Simulation summary

## monoclinic MgScPt (P2_1/m, no. 11)
HISS+SOC results
computed band gap: 0.00 eV

## monoclinic YScAl2N4 (C2/m, no. 12), (001) biaxial strain, ε = +1.5%
r²SCAN results
volume: 10.8 Å³/atom

## orthorhombic BaSc2S2Se2 (Cccm, no. 66)
AM05 results
computed band gap: 2.20 eV

## In2AlGaS4 (C2)
PBEsol results
lowest optical phonon at the zone centre (negative if imaginary): 28.71 cm⁻¹
mean electronic relative permittivity: 7.631
long-wavelength refractive index (mean over directions): 2.762

## rhombohedral ordered Ba0.5Ca0.5S (R-3m, no. 166), fixed SrCaS2 cell
DD-PBE0 results
computed smallest direct gap: 3.706 eV

## hexagonal TiPdGe (P-6m2, no. 187)
r²SCAN results
resistivity times mean free path, ρλ (in the basal plane): 32.35 10⁻¹⁶ Ω m²
resistivity times mean free path, ρλ (along c): 8.947 10⁻¹⁶ Ω m²

## Mg2PbGeN4 (Pmn21)
PET-OMat-S (machine-learned potential) results
shear modulus (Hill average): 66.61 GPa
Young's modulus (Hill average): 168.2 GPa
Poisson's ratio (Hill average): 0.263
longitudinal speed of sound in a polycrystal: 5.967 km/s
transverse speed of sound in a polycrystal: 3.385 km/s
elastic Debye temperature: 468.0 K

## tetragonal CaMgAu2 (P4/mmm, no. 123)
PBEsol results
resistivity times mean free path, ρλ (mean over directions): 9.846 10⁻¹⁶ Ω m²
resistivity times mean free path, ρλ (in the basal plane): 10.77 10⁻¹⁶ Ω m²
resistivity times mean free path, ρλ (along c): 8.401 10⁻¹⁶ Ω m²
Poisson's ratio (Hill average): 0.330
longitudinal speed of sound in a polycrystal: 3.369 km/s
transverse speed of sound in a polycrystal: 1.699 km/s

## delta′-Ti2N (I41/amd), +2% biaxial strain in the (001) plane
HSE12s results
volume: 12.6 Å³/atom
experimental value: unstrained Ti2N (I41/amd): volume = 12.58 Å³/atom (diffraction)

## monoclinic iridium dinitride (IrN2) (P2_1/c, no. 14), -2.4% [010] uniaxial strain
PBEsol results
volume: 8.9 Å³/atom

## hexagonal CrCoGe (P6_3/mmc, no. 194)
WC results
density of states within about 0.2 eV of the Fermi level: 0.973 states/eV per atom
spin polarisation near the Fermi level: -3.58 %
largest spin moment on one atom: 2.100 μB

## Ta3Ga3B (Imm2)
GAM results
remark: doubtful: the cell and its end members may not have kept one structure
energy of mixing from Ta3B4 and Ta3Ga4 in the Immm structure: 306.8 meV/atom